Simulation summary

We ran r²SCAN+SOC on a neutral In-on-Al antisite defect in V4InAlC2 (P-6m2, No. 187) (periodic cell with 32 atoms) and found that its near-Fermi-level density of states (DOS, window half-width ≈ 0.4 eV) is 0.601 states/eV per atom.
When the (100) surface of SrRuSi3 (I4mm) (6.3 Å film) is calculated with PET-OMAD-S (machine-learned potential), the surface energy per unit area is 1.0 J m-2.
We ran optPBE-vdW on a GaPbIO6(11-20) slab (P312, No. 149) (5.2 Å slab) and found that its theoretical band gap is 2.2 eV.
When Ca2Pd2Bi (C2/c, No. 15) is calculated with MACE-MPA-0 (machine-learned potential), the Voigt–Reuss–Hill shear modulus is 18.02 GPa, the VRH-averaged elastic modulus E is 48.12 GPa, the ν_VRH is 0.335, the longitudinal sound speed in the polycrystalline material is 3.232 km/s, the speed of sound (shear waves, polycrystal) is 1.610 km/s and the Debye temperature Θ_D from the average sound velocity is 186.5 K.
We ran PBEsol+DMFT on Fe13Ir3 (P4/mmm, No. 123) and found that its maximum dynamically screened moment of a d shell in the paramagnetic state is 2.325 μ_B and its largest instantaneous d-shell magnetic moment is 2.635 μ_B.
We ran SOGGA on Au7In6Sb2 (P-3m1, No. 164) and found that its near-Fermi-level density of states (DOS, window half-width ≈ 0.4 eV) is 0.397 states/eV per atom.
We ran revTPSS on Rb3Te2Se (P3, No. 143) and found that its hole effective mass (harmonic mean over directions) is 1.519 m₀.
We ran HSE06 hybrid DFT on a neutral Al vacancy defect (site 1 of 4) in Al7As4Sb3 (Imm2, No. 44) (periodic cell with 28 atoms) (remark: doubtful: the moment doesn't fit the electron count, so bands are partly filled on this k-mesh) and found that its theoretical maximum gap around the Fermi energy is 0.941 eV, its theoretical electronic gap between occupied and empty levels is 0.000 eV, its total spin moment per cell is 0.750 μ_B and its max. atomic spin moment m_s is 0.212 μ_B. Measurements on Al7As4Sb3 (alloy, F-43m) find a band gap of 1.64 eV (film, photocurrent spectrum).
When Ag incorporated on the Mg sublattice in MgPt2Al (I4/mmm, No. 139) (1 out of 8) is calculated with r²SCAN+SOC (remark: doubtful: it includes the strain energy of another functional's geometry), the substitution energy E_sub is 1.5 eV.
When a TaSn2(0001) slab (P6222, No. 180) (7.4 Å slab) is calculated with r²SCAN+SOC (remark: doubtful: it includes the strain energy of another functional's geometry), the surface energy per unit area is 1.3 J m-2.
When a neutral Te vacancy in Ge6SSe4Te (P3m1) (48-atom cell) is calculated with HSE06 hybrid DFT, the theoretical maximum gap around the Fermi energy is 0.440 eV and the theoretical electronic gap between occupied and empty levels is 0.440 eV.
We ran DFT-LDA on MnCrPt6 (P4/mmm, No. 123) and found that its total magnetic moment per atom is 0.8 μ_B/atom.
We ran GGA-PBEsol on Zr2Ir3Ni3 (Pmmm, No. 47) and found that its bulk modulus B_0 is 240 GPa.
We ran DFT-LDA on a neutral Ga vacancy in Mg3Ni2Ga (Fd-3m) (24-atom cell, from the pure elements) (remark: doubtful: it includes the strain energy of another functional's geometry) and found that its defect formation energy is 3.0 eV.
We ran AM05 on Zr3Pd4 (R-3) and found that its near-Fermi-level density of states (DOS, window half-width ≈ 0.4 eV) is 0.815 states/eV per atom.
When a rubidium copper trichloride(100) slab (I4/mmm, No. 139) (6.8 Å slab) is calculated with HISS, the conduction band minimum below the vacuum level is 6.2 eV.
When a neutral Al-on-La antisite in La2CoAl8 (P4/mmm) (33-atom cell) is calculated with r²SCAN+rVV10+SOC, the near-Fermi-level density of states (DOS, window half-width ≈ 0.4 eV) is 0.377 states/eV per atom.
When Ti incorporated on the Hf sublattice in Hf2Ga2Al (P4/mbm, No. 127) (1 out of 16) is calculated with r2SCAN meta-GGA, the near-Fermi-level density of states (DOS, window half-width ≈ 0.4 eV) is 0.432 states/eV per atom.
When a neutral Pd vacancy (next to 2 Al, 2 Hf and 8 Pd) in HfPd6Al (P4/mmm) (32-atom cell) is calculated with HSE06 hybrid DFT, the near-Fermi-level density of states (DOS, window half-width ≈ 0.4 eV) is 0.203 states/eV per atom.
We ran r²SCAN+SOC on a neutral Cu vacancy (site 4 of 4) in Pt2NiCu5 (Pmmm) (32-atom cell, from the pure elements) (remark: doubtful: it includes the strain energy of another functional's geometry) and found that its defect formation energy is 1.3 eV.
We ran HSE06 hybrid DFT on a Sc4PtIn3(110) slab (P4/mmm, No. 123) (4.6 Å slab) (remark: doubtful: it includes the strain energy of another functional's geometry) and found that its surface energy per unit area is 1.0 J m-2.
We ran GGA-PBEsol on HgP2 (Pna21, No. 33) and found that its hole effective mass (harmonic mean over directions) is 0.422 m₀, its Voigt–Reuss–Hill shear modulus is 32.51 GPa, its VRH-averaged elastic modulus E is 83.74 GPa, its ν_VRH is 0.288 and its longitudinal sound speed in the polycrystalline material is 4.116 km/s.
When a 2D form of WMoS4 (Cmm2, No. 35) (3-layer) is calculated with BEEF-vdW, the conduction band minimum below the vacuum level is 4.4 eV.
We ran r²SCAN+rVV10 on Co incorporated on the Pd sublattice in L12 TiPd3 (Pm-3m, No. 221) (1 out of 24) (remark: doubtful) and found that its near-Fermi-level density of states (DOS, window half-width ≈ 0.4 eV) is 0.290 states/eV per atom.
We ran HSE06 hybrid DFT on a neutral Pt vacancy defect (site 3 of 4) in Hf2Pt9Ga (P4/mmm, No. 123) (periodic cell with 24 atoms) and found that its near-Fermi-level density of states (DOS, window half-width ≈ 0.4 eV) is 0.327 states/eV per atom.
We ran r2SCAN meta-GGA on Ga3Al3As2Sb4 (Pmm2, No. 25) and found that its lattice parameter along the a axis is 4.238 Å, its b-axis lattice constant is 12.75 Å and its cell length c is 5.983 Å.
We ran r²SCAN+rVV10+SOC on a neutral La vacancy defect in LiLaGe2 (Pnma, No. 62) (periodic cell with 32 atoms) and found that its near-Fermi-level density of states (DOS, window half-width ≈ 0.4 eV) is 0.222 states/eV per atom.
When a BaPtBi3(010) slab (Pmn21, No. 31) (19.6 Å slab) is calculated with r²SCAN+D3(BJ), the near-Fermi-level density of states (DOS, window half-width ≈ 0.2 eV) is 0.409 states/eV per atom.
When Fe5AgGe2 (Pn-3m) (far pair) is calculated with HSE06 hybrid DFT (remark: doubtful: it includes the strain energy of another functional's geometry), the E_int of the pair (< 0 for attraction) is 1.410 eV.
We ran HSE06 hybrid DFT on a neutral B interstitial defect in SrCu (Pnma, No. 62) (Cu-rich case, periodic cell with 32 atoms) (remark: doubtful: it includes the strain energy of another functional's geometry) and found that its defect formation energy is 1.7 eV.
We ran GGA-PBEsol on Ti2NbRh3 (P4/mmm, No. 123) and found that its bulk modulus B_0 is 221 GPa.
We ran MACE-MPA-0 (machine-learned potential) on Y3Cu2Zn4 (C2/m, No. 12) and found that its bulk modulus B_0 is 61 GPa.